KLaHfTiO6 (space group F-43m) (at 6 GPa) was studied in GGA-PBEsol, where its volume equals 12.3 Å³/atom. ZrWS$_{2}$ (space group Pmm2, #25) (-3% [010] uniaxial strain) was studied in GGA-PBE, where its volume equals 15.9 Å³/atom. Within PET-OMat-S (machine-learned potential), ordered TaAs$_{0.5}$P$_{0.5}$ (space group Imm2, #44) (-2% (001) biaxial strain) is found to have a volume of 16.4 Å³/atom. Within rev-vdW-DF2, ZnPb$_{2}$SnO$_{5}$ (space group P3m1, #156) (-1.6% (0001) biaxial strain) is found to have a volume of 15.8 Å³/atom. Within GGA-PBEsol, SnPbS2 (space group Fd-3m) is found to have a volume of 24.6 Å³/atom. LiCa$_{2}$Ga (space group Fm$\bar{3}$m, #225) was studied in r2SCAN meta-GGA, where its volume equals 26.3 Å³/atom. Within vdW-DF-cx, TiSiO$_{4}$ (space group Cmmm, #65) (-0.75% (001) biaxial strain) is found to have a volume of 9.1 Å³/atom. Co$_{4}$Hf$_{4}$Si$_{7}$ (space group I4/mmm, #139) was studied in GGA-PBE, where its volume equals 13.9 Å³/atom. Ta$_{2}$O$_{5}$ (space group I4/mmm, #139) (P = 3 GPa) was studied in GGA-PBE, where its volume equals 18.9 Å³/atom. As measured, Ta2O5 (Pmmm) at ambient pressure has a volume of 12.73 Å³/atom (diffraction). Within CHGNet 0.3.0+D3(BJ) (machine-learned potential), cubic perovskite KNiF$_{3}$ (+1.6% (001) biaxial strain) is found to have a volume of 13.4 Å³/atom. Within PBE+D3(BJ), LiBiCl$_{4}$ (space group C2/m, #12) is found to have a volume of 25.6 Å³/atom. BaSrTi$_{2}$O$_{6}$ (space group Fm$\bar{3}$m, #225) (+3% (111) biaxial strain) was studied in PET-MAD-S 1.6 (machine-learned potential), where its volume equals 12.9 Å³/atom. Within r2SCAN meta-GGA, Li$_{2}$BiAsO$_{6}$ (space group P4/m, #83) is found to have a volume of 10.9 Å³/atom. Within PET-OMAD-S (machine-learned potential), Hf2Ti2C3N (space group R3m) (-0.8% uniaxial strain along [1-100]) is found to have a volume of 10.9 Å³/atom. Within PBE+D3(BJ), Ga$_{2}$NP (space group P$\bar{6}$m2, #187) is found to have a volume of 19.5 Å³/atom. MgFeO$_{3}$ (space group R$\bar{3}$, #148) (-1% [0001] uniaxial strain) was studied in PET-OMat-S (machine-learned potential), where its volume equals 10.4 Å³/atom. Within Stillinger-Weber (force field), HgCd2S2Se (space group P3m1) (-1.6% biaxial strain in the (0001) plane) is found to have a volume of 25.3 Å³/atom. Within PET-OMat-S (machine-learned potential), Fe$_{3}$CoS$_{2}$Se$_{2}$ (space group Pm, #6) (-1% [100] uniaxial strain) is found to have a volume of 13.4 Å³/atom. Within MACE-MPA-0 (machine-learned potential), GaAlNSb (space group Pmm2) (remark: doubtful: it relaxed to a cell whose proportions differ from the given one's by over 8%) is found to have a volume of 18.5 Å³/atom. Within GGA-PBEsol, WMoO4 (space group Cmmm) is found to have a volume of 10.9 Å³/atom. ScGe$_{2}$SbS$_{5}$ (space group P3m1, #156) (-2% (0001) biaxial strain) was studied in rev-vdW-DF2, where its volume equals 20.8 Å³/atom. Within PBE+U, Mn$_{2}$CrGaO$_{5}$ (space group P6$_{3}$/mmc, #194) is found to have a volume of 12.3 Å³/atom. Within PBE+D3(BJ), ordered Ba$_{0.5}$Sr$_{0.5}$O$_{10}$ (space group P422, #89) (+2% [110] uniaxial strain) is found to have a volume of 13.7 Å³/atom. Within PET-OMat-S (machine-learned potential), Sn$_{4}$S$_{2}$SeTe (space group C2/m, #12) (+1% (100) biaxial strain) is found to have a volume of 27.7 Å³/atom. calcite-type GaBO3 (space group R-3c) was studied in GGA-PBE, where its volume equals 8.9 Å³/atom. Experiment gives it a volume of 8.53 Å³/atom (100 K, diffraction). Cu$_{2}$ZnSnO$_{4}$ (space group P4mm, #99) (P = 2 GPa) was studied in r2SCAN+D3(BJ), where its volume equals 12.9 Å³/atom. Within PET-OMAD-S (machine-learned potential), In (space group Fm$\bar{3}$m, #225) is found to have a volume of 25.6 Å³/atom. Experimentally, In (I4/mmm) has a volume of 26.14 Å³/atom (diffraction). LaLuO3 (space group P21/m) was studied in MACE-MPA-0+D3(BJ) (machine-learned potential), where its volume equals 14.3 Å³/atom. Within GGA-PBEsol, Na2Nb3S6 (space group R32) (+2% uniaxial strain along [0001]) is found to have a volume of 19.2 Å³/atom. Within PET-MAD-S 1.6 (machine-learned potential), In$_{6}$P$_{5}$As (space group C222, #21) (-0.8% (001) biaxial strain) is found to have a volume of 26.0 Å³/atom. Within BLYP, TaNb$_{3}$C$_{2}$N$_{2}$ (space group Pmm2, #25) is found to have a volume of 11.7 Å³/atom. Within PBE+D4, CdS$_{5}$ (space group Pmn2$_{1}$, #31) is found to have a volume of 27.6 Å³/atom.